First-principles data

With PBE, we obtain for cubic BaCl2 [Fm-3m] a mean electron mass of 0.40 electron masses.
Calculations on PbHgZn3S5 [R3m] with LDA yield a mean electron mass of 0.61 electron masses.
Calculations on monoclinic LuScAl2O6 [P21/c] with PBE yield a mean electron mass of 0.43 electron masses.
Calculations on trigonal InAl2BN4 [P3m1] with LDA yield a mean electron mass of 0.32 electron masses.
Calculations on monoclinic InZnSiN3 [Cc] (biaxially strained by +2.4% in the (001) plane) with r2SCAN yield a mean electron mass of 0.23 electron masses.
With PBEsol, we obtain for BaAl2HfO6 [R32] a mean electron mass of 0.52 electron masses.
Calculations on tetragonal Ba2HfPbO6 [P4/mmm] (-2.4% [001] uniaxial strain) with r2SCAN yield a mean electron mass of 0.23 electron masses.
With LDA, we obtain for cubic CdGa2S4 [Fd-3m] (remark: doubtful: the result may have an error that comes from the set-up or the analysis) a mean electron mass of 0.27 electron masses. Measurements on CdGa2S4 (I-4) find an electron mass of 0.19 m_e (single crystal, in the basal plane, 10 K, analysis of measured exciton spectra).
Calculations on LaYGa2O6 [R32] with LDA yield a mean electron mass of 0.49 electron masses.
With PBEsol, we obtain for monoclinic InSc3O6 [Cm] (biaxially strained by +3.6% in the (010) plane) a mean electron mass of 0.57 electron masses.
With LDA, we obtain for chalcopyrite CdSiAs2 [I-42d] a mean electron mass of 0.05 electron masses.
With PBE, we obtain for cubic Al4MgZnO8 [F-43m] ((111) biaxial strain, ε∥ = +2%, ε⊥ = 0) a mean electron mass of 0.34 electron masses.
With PBEsol, we obtain for monoclinic ZnCdSSe [Pm] (+1% [010] uniaxial strain) a mean electron mass of 0.10 electron masses.
With PBE, we obtain for orthorhombic HfZr3O8 [Pmm2] (biaxially strained by +1% in the (001) plane) a mean electron mass of 0.83 electron masses.
Calculations on orthorhombic MgCO3 [Pnma] with PBE yield a mean electron mass of 1.84 electron masses.
With r2SCAN, we obtain for orthorhombic InI [Cmcm] (-0.8% [010] uniaxial strain) a mean electron mass of 0.25 electron masses.